Computed values

Q: What does PET-OMAD-S (machine-learned potential) give for HfZr5AlSb2 in #38?
A: The volume per atom is 21.5 A^3/atom.

Task: estimate the SevenNet-l3i5+D3(BJ) (machine-learned potential) result for InAlBP3 in #44 (remark: doubtful: it relaxed to a cell whose proportions differ from the given one's by over 8%).
Answer: volume per atom 17.3 A^3/atom

Q: What does GGA-PBEsol give for Ta4AlSi in I422?
A: The volume per atom is 16.3 A^3/atom.

In experiments on AgAlS2 (I-42d), the volume is 20.80 Å³/atom (diffraction).
Q: What does r²SCAN give for chalcopyrite AgAlS2 in I-42d?
A: The volume per atom is 21.2 A^3/atom.

When K3VO4 (I-42m) is measured, the volume is 17.82 Å³/atom (diffraction).
Task: estimate the PET-OMat-S+D3(BJ) (machine-learned potential) result for tripotassium vanadate in #121.
Answer: volume per atom 20.3 A^3/atom

Q: What does GGA-PBEsol give for Ta2Nb3Te4 in Cm?
A: The volume per atom is 21.2 A^3/atom.

Task: estimate the HSE result for Hf3MnN in #63.
Answer: volume per atom 15.6 A^3/atom

Q: What does rigid-ion Morse (force field) give for MgZn5GeO8 in #71?
A: The volume per atom is 9.8 A^3/atom.

Task: estimate the GGA-PBEsol result for NbVCr4 in #216.
Answer: volume per atom 12.8 A^3/atom

Task: estimate the GGA-PBEsol result for BaCuCrS3 in P21/m.
Answer: volume per atom 19.4 A^3/atom

Q: What does r²SCAN give for Pt2Te in #194?
A: The volume per atom is 19.6 A^3/atom.

Q: What does PET-OMat-S (machine-learned potential) give for BaPtAuBiSb in #11?
A: The volume per atom is 27.1 A^3/atom.